Calculated properties

PbSe, sheet / DFT-PBEsol (remark: without LO-TO splitting) / ω_max(Γ): 202 cm-1
Ga4Al3As7 [R3m] / GFN1-xTB (tight binding) (remark: without LO-TO splitting) / ω_max(Γ): 357 cm-1
Pt2Al3 [P-3m1] / DFT-PBEsol (remark: without LO-TO splitting) / ω_max(Γ): 358 cm-1
SnNb2S6 [P-3m1] / PBE+D3(BJ) (remark: without LO-TO splitting) / ω_max(Γ): 386 cm-1
tantalum(IV) selenide (TaSe2) [P6_3/mmc], +1.5% equibiaxial strain in (0001) / optB88-vdW (remark: without LO-TO splitting) / ω_max(Γ): 240 cm-1
ScBi2AlO6 [P-6m2] / DFT-r2SCAN (remark: without LO-TO splitting) / ω_max(Γ): 814 cm-1
rhombohedral elemental antimony, under uniaxial strain of -1% in the [11-20] direction / PET-OMAD-S (machine-learned potential) (remark: without LO-TO splitting) / ω_max(Γ): 136 cm-1; vs lab value: unstrained Sb (rhombohedral beta-antimony, R-3m): highest zone-centre phonon 150.1 cm⁻¹ (Raman microscopy)
Re2Zn [I4/mmm] / DFT-PBEsol (remark: without LO-TO splitting) / ω_max(Γ): 226 cm-1
Cs2CuAlBr6 [Fm-3m] / DFT-PBE (remark: without LO-TO splitting) / ω_max(Γ): 230 cm-1
Au2Pb [Fd-3m], +3.6% biaxial strain in the (110) plane / DFT (LDA) (remark: without LO-TO splitting) / ω_max(Γ): 201 cm-1
rubidium chloride (RbCl) [Pm-3m], +2.4% equibiaxial strain in (110), other strain components zero / DFT-PBEsol (remark: without LO-TO splitting) / ω_max(Γ): 94 cm-1; vs lab value: RbCl (Fm-3m): highest zone-centre phonon 118 cm⁻¹ (film, far-infrared transmission)
Be2RuPt [P4/mmm], +3.6% [100]/[001] shear strain / DFT-PBEsol (remark: without LO-TO splitting) / ω_max(Γ): 520 cm-1
CsCl-type RbBr [Pm-3m] / PBE+D3(BJ) (remark: without LO-TO splitting) / ω_max(Γ): 77 cm-1; vs lab value: RbBr (Fm-3m): highest zone-centre phonon 88 cm⁻¹ (film, far-infrared transmission)
Nb2CN [Pmm2], -1% equibiaxial strain in (100) / DFT-PBE (remark: without LO-TO splitting) / ω_max(Γ): 616 cm-1
Ni3Au5 [P4mm] / EAM (force field) (remark: without LO-TO splitting) / ω_max(Γ): 229 cm-1
GaAl3N2P2 [Pm] / PET-OMat-S (machine-learned potential) (remark: without LO-TO splitting) / ω_max(Γ): 621 cm-1
rutile TiO2 [P42/mnm], +0.75% biaxial strain in the (001) plane / MACE-MPA-0 (machine-learned potential) (remark: without LO-TO splitting) / ω_max(Γ): 746 cm-1; vs lab value: unstrained TiO2 (rutile, P42/mnm): highest zone-centre phonon 826 cm⁻¹ (Raman-active B2g mode)
AgCu2Sn [Pm] / PET-MAD-S 1.6 (machine-learned potential) (remark: without LO-TO splitting) / ω_max(Γ): 196 cm-1
Pb2ZrTiO6 [P4mm] / DFT-PBEsol (remark: without LO-TO splitting) / ω_max(Γ): 764 cm-1
LaScAl2O6 [R32] / MACE-MPA-0 (machine-learned potential) (remark: without LO-TO splitting) / ω_max(Γ): 737 cm-1
LaAl4 [I4/mmm] / RPBE (remark: without LO-TO splitting) / ω_max(Γ): 367 cm-1
zinc silicon nitride (ZnSiN2) [P3m1], under uniaxial strain of +1.6% in the [1-100] direction / DFT-PBEsol (remark: without LO-TO splitting) / ω_max(Γ): 993 cm-1
anti-La2O3-type Mg3Sb2, -0.75% equibiaxial strain in (0001) / MACE-MPA-0+D3(BJ) (machine-learned potential) (remark: without LO-TO splitting) / ω_max(Γ): 254 cm-1
ScInN2 [P4/mmm], +3% [001] uniaxial strain, lateral dimensions fixed / PBE+D3(BJ)-ATM (remark: without LO-TO splitting) / ω_max(Γ): 458 cm-1